First-principles data

Crystal & Symmetry & Functional & V/N [Å^3/atom] & experimental value \\
\hline
tetragonal Bi₂Cu₂ScO₄Te₂ & I4/mmm & r2SCAN+rVV10 & 17.3 & - \\
hexagonal Pb₅As₃O₉Cl & P6₃/m & r2SCAN & 18.4 & volume 18.08 Å³/atom (diffraction) \\
monoclinic Y₄Mg₇Si₆ & C2/m & r2SCAN & 21.3 & - \\
triclinic PbBeCrF₆ & P1 & r2SCAN+U & 13.9 & - \\
rhombohedral ZnGeAsP & R3m & r2SCAN & 21.4 & - \\
monoclinic Pb₂In(PO₄)(P₂O₇) & P2₁/c & r2SCAN & 13.6 & - \\
tetragonal Mg₄Ru & I4/m & r2SCAN & 18.7 & - \\
monoclinic Li₄SnVO₆ & C2 & r2SCAN+U & 9.3 & - \\
monoclinic Ag₂Zn₂Ga & C2/c & r2SCAN & 15.8 & - \\
Li2PbSiSeS3 & Cm & r2SCAN & 21.2 & - \\
orthorhombic Cs₂ZnHfS₄ & Fddd & r2SCAN+rVV10 & 31.8 & - \\
monoclinic Na₂UHf₂Se₆ & C2/m & r2SCAN+rVV10 & 25.1 & - \\